Experiment gives bulk BeTe (F-43m) a smallest direct gap of 4.2 eV. We ran GGA-PBEsol on the wurtzite BeTe(11-20) surface (16.0 Å film) and found that its theoretical smallest direct gap is 2.134 eV. When SnGeSb4Te8 [P2/m] is calculated with HSE06@PBE (remark: doubtful: the step to a band edge, which was taken from another method's bands, may not hold here), the theoretical smallest direct gap is 0.421 eV. We ran HSE on the Al5InAs6(010) surface [Cm] (18.3 Å film) and found that its theoretical smallest direct gap is 2.174 eV. In experiments on bulk ZrO2 (monoclinic, P21/c), the smallest direct gap is 5.3 eV (electron energy loss spectroscopy). We ran LDA on the monoclinic ZrO2(010) surface (5.2 Å film) and found that its theoretical smallest direct gap is 2.294 eV. We ran PBE+D3(BJ) on a thin film exposing the (110) face of GaP (about 10 Å thick) and found that its theoretical smallest direct gap is 1.747 eV. When the HfTiO4(001) surface [P2/c] (5.1 Å film) is calculated with PBEsol0, the theoretical smallest direct gap is 5.199 eV. When bulk As2S3 (phase not stated) is measured, the smallest direct gap is 2.9 eV (single crystal, 10 K, strong direct-transition edge, optical absorption). We ran LDA on a two-dimensional (2D) nanosheet of As2S3 [P-1] (1 layer) and found that its theoretical smallest direct gap is 2.142 eV. In the lab, bulk GeBiSbTe4 (trigonal, R-3m) shows a band gap of 0.2 eV. When a sheet of GeBiSbTe4 [R3m] (1 layer) is calculated with HSE, the theoretical smallest direct gap is 0.830 eV. We ran LDA on the Cu2GaBSe4(100) surface [I-4] (13.3 Å film) and found that its theoretical smallest direct gap is 0.542 eV. We ran LDA on LiOH [P4/nmm] and found that its theoretical smallest direct gap is 4.172 eV. When the IrSbTe(100) surface [Pca2_1] (9.6 Å film) is calculated with HSE06@PBE (remark: doubtful: the step to a band edge, which was taken from another method's bands, may not hold here), the theoretical smallest direct gap is 0.726 eV. In experiments on Sb2SeTe2 (alloy, R-3m), the band gap is 0.42 eV (98 K, FTIR). When Sb2SeTe2 [R3m] is calculated with r2SCAN+rVV10, the theoretical smallest direct gap is 0.541 eV.